Computed values

DFT (PBEsol) run on Tl2GaZr [I4/mmm] finished: lowest optical phonon at the zone centre (negative if imaginary) = 48.14 cm⁻¹
PBEsol+D3(BJ) run on CdLiTeI [R3m] finished: hole mass (harmonic mean over directions) = 0.271 m_e
r2SCAN+rVV10 run on CuIrHf [Cmcm], (010)-plane biaxial strain: -2.25% finished: volume = 15.6 Å³ per atom
DFT (r2SCAN) run on rock-salt hafnium(IV) carbide [Fm-3m] finished: lattice constant a = 4.640 Å, density = 12.66 g/cm³, mean distance to the nearest neighbour = 2.320 Å, shortest distance from Hf to its first shell of neighbours = 2.320 Å, longest distance from Hf to its first shell of neighbours = 2.320 Å [lab value: a = 4.64 Å (powder, X-ray diffraction), density 12.76 g/cm³ (fcc)]
DFT (r2SCAN) run on Au2V5Zr [P-4m2] finished: volume = 15.4 Å³ per atom
hybrid DFT (HSE06) run on AuGeBi [P3m1] finished: bulk modulus = 40 GPa
DFT (PBEsol) run on ScC3O6H3 [R3m] finished: volume = 8.5 Å³ per atom
DFT (PBEsol) run on diindium sulfide [C2/m] finished: lowest optical phonon at the zone centre (negative if imaginary) = 35.45 cm⁻¹
PET-MAD-S 1.6 (machine-learned potential) run on PbCl2F [I4/mmm] finished: energy of formation = -1.40 eV per atom
DFT (r2SCAN) run on VRbBr3 [P63/mmc] (remark: not the ground state) finished: net moment = 0.60 μB per atom
PET-MAD-S 1.6 (machine-learned potential) run on Ru6MoW [P-6m2] finished: energy of formation = -0.09 eV per atom
hybrid DFT (HSE06) run on Al2CuAgS4 [I-42m] finished: calculated smallest direct gap = 2.640 eV
WC run on AlTaTiC [P-6m2] finished: density of states within about 0.2 eV of the Fermi level = 0.350 states/eV per atom
DFT (r2SCAN) run on Zn2Ca2AsS2Cl [Imm2] finished: energy of formation = -1.34 eV per atom
DFT (r2SCAN) run on rock-salt baria [Fm-3m], at 8 gigapascals finished: mean electronic relative permittivity = 3.959, long-wavelength refractive index (mean over directions) = 1.990, birefringence (extraordinary less ordinary index) = 0.000 [lab value: BaO (Fm-3m) at ambient pressure: electronic permittivity 3.9 (from n squared); BaO (rock-salt, Fm-3m) at ambient pressure: refractive index 1.98 (at 589 nm)]
PET-MAD-S 1.6+D3(BJ) (machine-learned potential) run on Se2Br [C2/m] finished: lowest optical phonon at the zone centre (negative if imaginary) = 36.04 cm⁻¹
DFT (PBEsol) run on TaCo3S4 [P-43m] (remark: not the ground state; doubtful: the run may have ended in a false, metastable or unconverged electronic or spin state) finished: bulk modulus = 35 GPa
DFT (PBEsol) run on PtLa2S [R-3m], at the lattice parameters of La2PtSe (remark: without LO-TO splitting) finished: top optical phonon = 191 cm⁻¹
rVV10 run on CrW2Se4Te2 [P3m1] (remark: not the ground state; doubtful) finished: hole mass (harmonic mean over directions) = 1.566 m_e
r2SCAN+rVV10 run on MoWSnS6 [Cm] finished: calculated band gap = 0.54 eV
hybrid DFT (HSE06) run on palladium diantimonide [Pnnm] finished: density of states within about 0.2 eV of the Fermi level = 0.319 states/eV per atom
DSH run on I2BrF [C2/m] finished: calculated band gap = 2.61 eV
TASK run on Mo2WO8 [P-3m1] finished: density of states within about 0.4 eV of the Fermi level = 0.260 states/eV per atom
SevenNet-l3i5 (machine-learned potential) run on Ir2Ti2Ca [I4/mmm], at 5 gigapascals finished: lowest optical phonon at the zone centre (negative if imaginary) = 74.70 cm⁻¹